DFT results

MnFePtPd [Pmmm] (pressure: 10 GPa) was studied in SevenNet-0 (machine-learned potential), where its volume per atom equals 12.9 Å^3/atom.
SnSi2GeO8 [P-1] was studied in DFT-r2SCAN, where its electron effective mass m* equals 0.34 m_0.
Within PBE+D3, monoclinic CuF2 (-4.5% axial strain in the [001] direction) (remark: not the ground state) is found to have a total magnetic moment per atom of 0.33 Bohr magnetons per atom.
Within AM05, NiFeSb [F-43m] (remark: not the ground state) is found to have a DOS near EF (about ±0.2 eV) of 1.870 states/eV per atom, a mean carrier speed at the Fermi energy of 1.695 10⁵ m/s, a near-EF spin polarization of -78.79 % and a largest local spin magnetic moment μ_spin of 2.869 μ_B.
Within DFT-PBEsol, 2H-ZnS (+0.8% axial strain in the [11-20] direction) (remark: without LO-TO splitting) is found to have a highest phonon wavenumber at q = 0 (without LO–TO splitting) of 336 cm⁻¹. When unstrained ZnS (F-43m) is measured, the highest zone-centre phonon is 277 cm⁻¹ (Raman scattering at room temperature).
Within DFT-PBEsol, ScBi2FeO6 [R3] (under biaxial strain of +2.25% in the (0001) plane) (remark: not the ground state) is found to have a cell length a of 5.768 Å, a c of 13.84 Å, a D_calc of 7.683 g/cm³, an average nearest-neighbor distance of 2.067 Å, a min. O–1NN distance of 1.968 Å and a longest O–neighbour distance in the first coordination sphere of 2.565 Å.
TaVO5 [I4mm] was studied in DFT-PBEsol (remark: doubtful: the gap is so narrow that the bands may be crossed or inverted), where its calculated minimum direct energy gap equals 0.109 eV.
Within MACE-MPA-0 (machine-learned potential), TiHf2NbO8 [P2] (-0.75% axial strain in the [010] direction) is found to have an energy difference ΔE with respect to the unstrained lattice of 0.263 meV/atom and an axial stress under uniaxial loading (tensile positive) of -0.822 GPa.
Cd2Si2As3I3 [Cm] was studied in rev-vdW-DF2 (remark: doubtful), where its DOS near EF (about ±0.2 eV) equals 0.207 states/eV per atom.
cubic SrF2 was studied in PBE+D2, where its enthalpy of formation equals -4.07 eV atom⁻¹. When it is measured, the formation enthalpy is -1216.3 kJ/mol (298 K).
monoclinic Rb2MoO4 was studied in DFT-PBEsol, where its hole effective mass mh* harmonically averaged over directions equals 3.622 m_0.
Sc2TaNbO8 [P2] (+2.4% axial strain in the [100] direction) was studied in DFT-PBE, where its calculated minimum direct energy gap equals 3.697 eV.
Co3Ag3Sb2 [P4mm] was studied in DFT-PBEsol, where its total magnetic moment per atom equals 0.47 Bohr magnetons per atom.
Within PET-MAD-S 1.6 (machine-learned potential), InNaO [P4/mmm] ((110)-plane biaxial strain: +2.25%, cell clamped out of plane) is found to have an energy difference ΔE with respect to the unstrained lattice of 9.076 meV/atom and a mean in-plane normal stress in the tension-positive convention of 3.709 GPa.
Within vdW-DF-cx, NbVO4 [I41md] (-4.5% uniaxial strain along [001]) is found to have a total magnetic moment per atom of 0.28 Bohr magnetons per atom.
TaNb3P4 [C2] was studied in PET-OMat-S+D3(BJ) (machine-learned potential), where its volume per atom equals 15.6 Å^3/atom.